{"compound": "InN", "space_group": "F-43m", "system": "-3% biaxial strain in the (001) plane, other dimensions held", "method": "GFN1-xTB (tight binding)", "remark": "without LO-TO splitting", "highest zone-center phonon [cm⁻¹]": 457, "measured": "InN (F-43m): highest zone-centre phonon = 457 cm⁻¹ (film, Raman scattering)"}
{"compound": "monoclinic Hf5NbC6 (hafnium niobium carbide)", "space_group": "C2/m", "system": "+1% (001) biaxial strain", "method": "GGA-PBE", "density of states within about 0.4 eV of the Fermi level [states/eV per atom]": 0.187, "energy relative to the unstrained cell [meV/atom]": 4.125, "mean in-plane stress, positive in tension [GPa]": 5.369}
{"compound": "orthorhombic intermetallic AuCoSn8", "space_group": "C222", "method": "GGA-PBEsol", "formation energy [eV per atom]": -0.12}
{"compound": "monoclinic ZnSn2GeO4", "space_group": "Cm", "method": "HSE06@PBE", "theoretical band gap [eV]": 1.89}
{"compound": "B1 LiF", "method": "GW (G0W0@PBE)", "theoretical smallest direct gap [eV]": 13.52, "measured": "band gap = 13.6 eV (direct)"}
{"compound": "tetragonal YSc2AlN4 (yttrium scandium aluminum nitride)", "space_group": "I-4m2", "method": "PET-OMat-S (machine-learned potential)", "remark": "without LO-TO splitting", "highest zone-center phonon [cm⁻¹]": 615}
{"compound": "CsCl-type MgPd", "system": "+3% axial strain in the [001] direction", "method": "r²SCAN", "theoretical band gap [eV]": 0.00}
{"compound": "orthorhombic ordered Sc0.75In0.25N", "space_group": "Cmmm", "method": "GGA-PBEsol", "elastic Debye temperature [K]": 727.2}
{"compound": "trigonal SnZrS4 (tin zirconium sulfide)", "space_group": "P-3m1", "method": "HSE", "theoretical smallest direct gap [eV]": 2.449}
{"compound": "TaSi5C6", "space_group": "P3m1", "system": "+2% biaxial strain in the (0001) plane", "method": "GGA-PBE", "volume [Å³ per atom]": 11.6}
{"compound": "VN", "space_group": "P4/nmm", "system": "at 4 GPa", "method": "GGA-PBE", "lattice constant a [Å]": 2.868, "lattice constant c [Å]": 4.203, "density [g/cm³]": 6.241, "mean distance to the nearest neighbour [Å]": 2.037, "shortest distance from N to its first shell of neighbours [Å]": 2.037, "longest distance from N to its first shell of neighbours [Å]": 2.156, "measured": "VN (Fm-3m) at ambient pressure: density = 6.13 g/cm³ (298 K)"}
{"compound": "cubic AlN (aluminum nitride)", "space_group": "F-43m", "system": "under biaxial strain of +1.6% in the (001) plane, other dimensions fixed", "method": "r²SCAN", "static dielectric constant": 8.3, "measured": "AlN (F-43m): static permittivity = 8.07 (film, from the ellipsometric dielectric function)"}